Simulation summary

AgCuCdSiTe4 [I-4], +2% biaxial strain in the (110) plane, other dimensions held by CAM-B3LYP+SOC -> calculated band-gap energy 3.11 eV
ZrRu2Sn [Fm-3m] by MS-PBEl -> mean atomic volume 16.6 Å³/atom
AlBNAs [R3m], -3% biaxial strain in the (11-20) plane, other dimensions held by LMBJ -> calculated band-gap energy 0.94 eV
orthorhombic Ag₃PS₄ [Pmn2₁], under biaxial strain of +1.5% in the (001) plane, other dimensions fixed by HSE06 -> calculated E_g (direct) 2.158 eV, energy relative to the unstrained structure 3.132 meV atom⁻¹, average in-plane normal stress (+ tensile, − compressive) 1.468 GPa [expt.: unstrained Ag3PS4 (Pmn21): band gap = 2.43 eV (powder, diffuse reflectance)]
tetragonal HfSr₂Se₄ [I4/mmm], in the Ba₂HfSe₄ lattice by r2SCAN -> calculated band-gap energy 0.79 eV
Zn3SnO [Pm-3m] by HSE06 (remark: without LO-TO splitting) -> highest-frequency Γ mode without LO–TO splitting 232 cm⁻¹
cubic Zn₃MnO₄ [P-43m] by PBEsol -> magnetic moment per atom 0.62 Bohr magnetons per atom
Mg2Se3O [P21], on the lattice of Mg2S3O by r2SCAN -> static k value 13.1
hexagonal Cu₂YMg [P6₃/mmc] by PBEsol -> density of electronic states g(E) within roughly 0.2 eV on either side of the Fermi level 0.760 states/eV per atom, arithmetic mean of the Voigt and Reuss shear moduli 32.85 GPa, modulus of elasticity (Hill average) 86.42 GPa, elastic constant C11 117.2 GPa, elastic constant C12 59.31 GPa, elastic constant C13 55.31 GPa
BeCuGaTe3 [Cm] by r²SCAN+SOC -> effective mass of electrons 0.22 m_0
tetragonal SnNi₆Ta [P4/mmm] by PBEsol -> density of electronic states g(E) within roughly 0.2 eV on either side of the Fermi level 0.574 states/eV per atom
cubic Cu₄YMg [F-43m] by MACE-MPA-0 (machine-learned potential) -> frequency of the lowest Γ-point optical mode (negative values denote imaginary frequencies) 101.1 cm⁻¹
Ir2AgAuSn8 [I4/mmm] by HSE06 -> density of electronic states g(E) within roughly 0.4 eV on either side of the Fermi level 0.359 states/eV per atom, highest phonon frequency at q = 0 for the cell used in the calculation 171.4 cm⁻¹, ΔE_mix vs. P4/mmm IrAuSn₄ and P4/mmm IrAgSn₄ 0.794 meV atom⁻¹
monoclinic Sn₃Pb₃SeS₅ [Cm], under biaxial strain of -1.5% in the (100) plane by MACE-MPA-0 (machine-learned potential) -> energy relative to the unstrained structure 1.506 meV atom⁻¹, average in-plane normal stress (+ tensile, − compressive) -0.597 GPa
hexagonal CdBaOSe [P6₃mc] by r2SCAN -> length of lattice vector a 4.308 Å, unit-cell parameter c 12.67 Å, mass per unit volume 5.620 g/cm^3, mean nearest-neighbour distance 2.379 Å
tetragonal GeZr₃O₈ [I-42m], in the HfZr₃O₈ lattice by HSE06 -> calculated band-gap energy 5.58 eV
AlSc2Hf [P4/mmm] by PBEsol -> resistivity ρ at 300 K 39.5 uOhm cm
tetragonal Al₄Ru₅W [P4/mmm] by r2SCAN -> mean atomic volume 13.6 Å³/atom
tetragonal NbLaO₄ [I4₁/a] by optB86b-vdW -> mean atomic volume 14.1 Å³/atom [expt.: NbLaO4 (C2/c): volume = 13.85 Å³/atom (diffraction)]
rhombohedral TaLaMg₂O₆ [R-3] by PBEsol (remark: without LO-TO splitting) -> highest-frequency Γ mode without LO–TO splitting 761 cm⁻¹
tetragonal InK₃Br₄ [I4/mmm], under biaxial strain of +3.6% in the (001) plane by MN15-L -> calculated E_g (direct) 2.721 eV
LaTaSi [P4/nmm] by PBEsol -> elastic constant C44 14.99 GPa, Drude plasma energy ħω_p averaged over directions 2.881 eV, ħω_p,ab 3.158 eV, c-axis unscreened plasma energy 2.228 eV, orientation-averaged ρλ product 23.62 10⁻¹⁶ Ω m², ab-plane ρ × λ 20.20 10⁻¹⁶ Ω m²
trigonal Sr₃S₂Se [P-3m1] by AM05 -> calculated E_g (direct) 2.924 eV
orthorhombic IrTi₂Si₂ [Immm] by r2SCAN -> length of lattice vector a 3.745 Å, b-axis lattice constant 5.132 Å, unit-cell parameter c 7.665 Å, mass per unit volume 7.757 g/cm^3, mean nearest-neighbour distance 2.460 Å, mean bond length at the Ir site for 4-fold coordination 2.350 Å
trigonal ZrHfSe₂Te₂ [P-3m1] by r²SCAN+rVV10 (remark: without LO-TO splitting) -> highest-frequency Γ mode without LO–TO splitting 232 cm⁻¹
monoclinic PbZr₂GeS₆Se₂ [Cm], pressurized to 4.5 GPa by rVV10 (remark: without LO-TO splitting) -> highest-frequency Γ mode without LO–TO splitting 494 cm⁻¹
tetragonal Mn₂P [P4/nmm] by r2SCAN (remark: not the ground state; doubtful) -> arithmetic mean of the Voigt and Reuss shear moduli 70.58 GPa, modulus of elasticity (Hill average) 182.6 GPa, elastic constant C11 203.5 GPa, elastic constant C12 146.7 GPa, elastic constant C13 77.16 GPa, elastic constant C33 321.5 GPa
Cu2CoCrO4 [C2/m], +2.4% biaxial strain in the (001) plane by MGGAC (remark: doubtful: the run may have ended in a false, metastable or unconverged electronic or spin state) -> magnetic moment per atom 0.25 Bohr magnetons per atom
wurtzite BN, under uniaxial strain of +2.4% in the [1-100] direction by B3LYP -> calculated E_g (direct) 9.842 eV [expt.: BN (hexagonal (layered), P63/mmc): smallest direct gap = 6.42 eV (film, 300 K, photocurrent excitation spectroscopy)]
rhombohedral RhAgNa₂Cl₆ [R3] by optB88-vdW (remark: doubtful: it includes the strain energy of another functional's geometry) -> E_f -1.26 eV per atom
hexagonal SrI₂ [P-62m] by AK13 -> calculated band-gap energy 4.99 eV
monoclinic Zn₂Li₂AsP [Cm], under uniaxial strain of +1.2% in the [100] direction by rev-vdW-DF2 -> calculated band-gap energy 0.90 eV